DFT results

Within DFT-PBEsol, the Sr-La-Mg-Ag compound Sr₅LaMg₂Ag₄ (#139) is found to have a density of states within about 0.4 eV of the Fermi level of 0.783 states/eV per atom, a shear modulus (Hill average) of 14.86 GPa, a Young's modulus (Hill average) of 38.26 GPa, an elastic constant C11 of 53.84 GPa, an elastic constant C12 of 17.00 GPa and an elastic constant C13 of 23.92 GPa. moganite (SiO2) (C2/c) (+1.5% biaxial strain in the (010) plane) was studied in DFT-PBEsol, where its calculated smallest direct gap equals 5.825 eV. In experiments on unstrained SiO2 (P42/mnm), the optical gap is 8.75 eV (single crystal, 290 K, optical absorption threshold). Within DFT-r2SCAN, HfIn2 (P4/mmm) is found to have a density of states within about 0.2 eV of the Fermi level of 0.626 states/eV per atom, a mean Fermi velocity of 5.733 10⁵ m/s, a Drude plasma energy (mean over directions) of 5.265 eV, a Drude plasma energy (in the basal plane) of 5.556 eV, a Drude plasma energy (along c) of 4.629 eV and a resistivity times mean free path, ρλ (mean over directions) of 11.77 10⁻¹⁶ Ω m². Within DFT-HSE06, Li₃Cl₂At (#44) (-2.4% biaxial strain in the (001) plane) is found to have a calculated band gap of 4.01 eV. CdCrF6 (R-3) was studied in B1WC, where its largest spin moment on one atom equals 1.898 μB. Within DFT-r2SCAN, HgCd2S2Se (I-4m2) is found to have an elastic Debye temperature of 182.9 K. Within DFT-r2SCAN, the Pt-Ag-Ti-Cu compound Pt₄AgTiCu₄ (#47) (at 10 GPa) is found to have a volume of 13.4 Å³/atom. Within DFT-r2SCAN, CaLaPdCu (Amm2) is found to have a volume of 24.5 Å³/atom. BiAuOSe (#67) was studied in MACE-MPA-0 (machine-learned potential), where its volume equals 20.2 Å³/atom. CoPtCu2 (C2/m) was studied in DFT-r2SCAN, where its density of states within about 0.4 eV of the Fermi level equals 0.488 states/eV per atom, its spin polarisation near the Fermi level equals -37.01 % and its largest spin moment on one atom equals 2.029 μB. B₄PAsSb₂ (#160) (+1% uniaxial strain along [11-20], other dimensions held) was studied in DSH, where its calculated smallest direct gap equals 1.866 eV. Within WC, the potassium thallium oxide KTlO₂ (#160) is found to have a calculated smallest direct gap of 0.979 eV.